Simulation summary

CuAl2 (I4/mcm), interstitial S, most stable site, S next to 4 Al, S taken from H2S with release of H2 / PBEsol on rescaled r2SCAN geometries (remark: not checked against measurements) / solution energy (without zero-point energy): 0.62 eV / solution energy (with zero-point energy from r2SCAN): 0.55 eV
IGZO (P2/m, #10), Ga vacancy (VGa), no cation disorder, net spin moment per supercell 1 μB in charge state 0 and 0 μB in charge state -1 / DD-r2SCAN + one-dimensional multiphonon theory with HSE06 coupling (remark: one charge is never the lowest (negative U); the same atoms are lower as another defect; from an extrapolated curve; near or past the s-wave limit, so it only shows fast capture; depends on where the coupling is taken; such values missed their lab check badly, and real capture can be far faster) / direct multiphonon capture cross-section at 300 K (hole capture at charge -1): 3.3e-16 cm²
a-InGaZnO (In:Ga:Zn = 10:1:1), In atom (bonded to 6 O; 2.82 Å from the defect) at interstitial H (charge +1; as a hydroxyl; nearest metals Zn at 2.2 Å, In at 2.6 Å, In at 2.7 Å, In at 2.8 Å and In at 2.9 Å) / LAK on r2SCAN geometries (remark: such values missed their lab check, which had only other elements; a learned potential made the glass) / quadrupole coupling C_Q of ¹¹⁵In: -254 MHz
4-atom Pt cluster on bare Ta-terminated θ-TaN(0001), no chemical reaction with the support / DFT-PBEsol (remark: the same calculation in r2SCAN+rVV10 missed its lab check) / energy of the heaped or upright form less the flat-lying form: 2.42 eV
gaseous CuEt, name: ethylcopper / CCSD(T)//ωB97X-D3(BJ) (remark: not checked against measurements) / vertical ionization energy: 8.40 eV / adiabatic ionization energy: 8.14 eV / vertical electron affinity: 0.33 eV / adiabatic electron affinity: 0.37 eV / anion vertical detachment energy: 0.40 eV
two-atom system of uncharged Mg and Al in free space, lowest electronic state found, relative to the separated-atom limit / scalar-relativistic PBE0 (remark: not checked against measurements) / interaction energy (0.35 Å apart): 1038.8 eV / interaction energy (0.4 Å apart): 751.8 eV / interaction energy (0.45 Å apart): 567.6 eV / interaction energy (0.5 Å apart): 446.2 eV / interaction energy (0.6 Å apart): 281.6 eV / interaction energy (0.7 Å apart): 165.5 eV
(Y, Ta) co-doped SrTiO₃ perovskite (1 Y and 1 Ta on Ti sites per 8 f.u.), zero-stress geometry in P1, lowest-energy atomic arrangement found, axes chosen so that a_pc ≤ b_pc ≤ c_pc / r2SCAN+rVV10 (remark: not checked against measurements) / lattice constant a: 3.955 Å / lattice constant b: 3.957 Å / lattice constant c: 3.983 Å / volume per formula unit: 62.34 Å³ / mean bond angle at the anions that join octahedra: 163.8 degrees / largest deviation of a cell angle from 90°: 0.1 degrees
a polycrystalline fcc Ag interconnect line with a 2 nm nonconducting liner, trench twice as deep as wide, 295 K, diffuse walls, grains as long as the conductor is wide / PBEsol + a Boltzmann-Landauer line model (remark: not checked against measurements; some of the line model's inputs missed their lab checks; the grain boundaries' resistance may not be converged; the grain boundaries' resistance may depend on the cell) / resistance per length (10 nm wide trench): 1250 Ω/μm / resistance per length (15 nm wide trench): 273 Ω/μm / resistance per length (20 nm wide trench): 105 Ω/μm / resistance per length (50 nm wide trench): 7.26 Ω/μm
Si substituting for Ni at the (111) twin boundary in MnP-type NiSi, 0.88 solute atoms per nm² / r2SCAN + Landauer transport (remark: this method missed its lab check on pure metals' clean boundaries; may not be converged) / specific resistance added to the clean boundary's: -0.040 fΩ m² / specific resistance: 1.52 fΩ m² / mean electron reflection probability: 48.2 % / Landauer conductance per area: 0.3173 ×10¹⁵ S/m²
the Zr vacancy on Al/Zr-terminated P6/mmm Zr4Al3(10-11), top atoms shifted to the lowest form found in the cut's own cell / DFT-PBEsol (remark: not checked against measurements) / effective formation energy (against the bulk, stoichiometric crystal at 300 °C): 0.83 eV
amorphous-phase Zr₄₁Si₁₁N₄₈, NM calculation / PBEsol on rescaled r2SCAN cells (remark: not checked against measurements; a learned potential made the glass) / density: 5.54 g/cm³
gaseous Cr(CO)2, name: dicarbonylchromium / B2GP-PLYP-D3(BJ)//ωB97X-D3(BJ) (remark: not checked against measurements; a ground state's spin is unsure) / adiabatic electron affinity: 0.73 eV / anion vertical detachment energy: 0.85 eV
alpha-MoSi2 (I4/mmm) / rev-vdW-DF2 / volume: 13.6 Å³/atom; vs experiment: volume 13.42 Å³/atom (diffraction)
dititanium nitride (P4₂/mnm, #136), Cu hopping between interstitial positions / PBEsol on r2SCAN geometries (remark: not checked against measurements) / migration barrier (along [001]): 0.33 eV / migration barrier (in all three dimensions): 2.88 eV / solution energy at the highest saddle (against bulk Cu): 3.61 eV
pyridine adsorbed on 4H-SiC(0001), with one H on each top Si atom, adsorbed without dissociation, 1.02/nm² / r2SCAN+rVV10 / deformation energy of the surface: 0.00 eV / deformation energy of the adsorbate: 0.00 eV / interaction energy of the deformed adsorbate and surface: -0.34 eV / nonlocal dispersion term of the adsorption energy: -0.26 eV
gallium nitride, vacancy–Fe complex (VGa–FeGa), charge -3, spin 5/2, about C1 symmetry, nucleus: N with 3 Ga at 1.91 to 1.94 Å and 1 Fe at 2.03 Å, 2.03 Å from the atom with the most spin / hybrid DFT (HSE06) / isotropic ¹⁴N hyperfine coupling a: 6.20 MHz / axial ¹⁴N hyperfine coupling b (A∥ = a + 2b): 1.03 MHz / quadrupole coupling eQVzz/h of ¹⁴N: -1.00 MHz / field-gradient asymmetry η: 0.27 / net spin on the atom (in its Voronoi cell): 0.126 electrons / net s spin on the atom (in its PAW sphere): 0.011 electrons
formation of MoH(SiH₃)Cl₄ from MoCl₄ and SiH₄ by gas-phase oxidative addition / transition-state theory with Eckart tunneling on ωB97M-V//ωB97X-D3(BJ) (remark: this method missed its lab check on rates; part of the path wasn't followed, so the barrier may be higher; needs a change of spin, so may be far slower; may be far slower at low pressure; a path in another spin may be far faster) / log10 of the rate constant in cm³ molecule⁻¹ s⁻¹ (100 °C, singlet path, high-pressure limit): -33.5 / log10 of the rate constant in cm³ molecule⁻¹ s⁻¹ (200 °C, singlet path, high-pressure limit): -29.2 / log10 of the rate constant in cm³ molecule⁻¹ s⁻¹ (300 °C, singlet path, high-pressure limit): -26.4 / log10 of the rate constant in cm³ molecule⁻¹ s⁻¹ (400 °C, singlet path, high-pressure limit): -24.4
surface-hydroxylated anatase TiO₂(001) (4.7 OH_t/nm²), surface Ti atom (bonded to 5 O; 1.7 Å below the surface's top heavy atom; one of 9 alike) / r2SCAN ΔSCF on r2SCAN+rVV10 geometries (remark: the real surface's full reconstruction is left out; less sure for a transition metal in a compound) / core-level Ti 2p3/2 binding-energy shift (relative to the substrate's own line): -0.29 eV / initial-state part of the Ti 2p3/2 shift (relative to the substrate's own line): -0.60 eV / final-state (screening) part of the Ti 2p3/2 shift (relative to the substrate's own line): 0.31 eV
HfCp2Cl2 adsorbed on dried amorphous SiO2, with strained, exposed Si and 1.4 free OH per nm², adsorbed without dissociation, 0.69/nm² / r2SCAN+rVV10 (remark: one small patch, and a learned potential made the glass; the surface is metastable, as it has a lower form) / net Bader charge on the adsorbate: 0.03 e / vacuum level shift on adsorption: -1.49 eV
amorphous SiOCN (hydrogen content 11 at.%, cell composition Si₄₀O₄₀N₁₈C₁₀H₁₄), reaction Si-O + H2O → Si-OH + H-O of one molecule with one Si-O bond, one bond selected for low E_TS, r = 1.65 Å, θ(Si–O–Si) = 134°, nearest neighbors of attacked Si: 2 O and 2 N, of leaving O: 2 Si / transition-state theory on r2SCAN+rVV10 (remark: not checked against measurements; the glass is a bond-switching model; no tunnelling or back reaction) / log10 of the prefactor in s⁻¹ (including the zero-point term, 900 °C): 11.5
Mo(110) surface with a 1/2 ML (2×1) oxygen overlayer in threefold sites, C atom (bonded to H, N and C; one of 2 alike) of intact adsorbed pyridine, adsorbed at an areal density of 0.89/nm² / PBEsol ΔSCF on r2SCAN+rVV10 geometries (remark: its lab check passed, but had no case like this) / core-level C 1s binding energy (from the Fermi level, calibrated to one measured line): 285.11 eV
Br⁺ fragment ion production via e⁻ + SbBr₂(NH₂) → SbBr(NH₂) + Br⁺ + 2e⁻ in the gas phase / CCSD(T)//ωB97X-D3(BJ) (remark: not checked against measurements) / thermochemical threshold energy at 0 K: 14.53 eV
m-zirconia, O interstitial (Oᵢ), charge 0, at a 3-fold site of O, C1 symmetry, atom: the defect's O, with 1 O and 3 Zr as neighbours / DFT (r2SCAN) / on-site force constant (stiffest axis, with all other atoms held): 27.2 eV/Å² / on-site force constant (middle axis, with all other atoms held): 9.90 eV/Å² / on-site force constant (softest axis, with all other atoms held): 4.71 eV/Å²
an O vacancy in amorphous In-Ga-Zn oxide (In:Ga:Zn = 4:1:1), Fermi level at the conduction band minimum, against ½O2 / HSE06 (relaxed in HSE06) (remark: a learned potential made the glass; not checked against measurements; some of its traps are shallow in r2SCAN, and may ionise in a larger cell) / standard deviation over sites of the formation energy (charge 0): 0.28 eV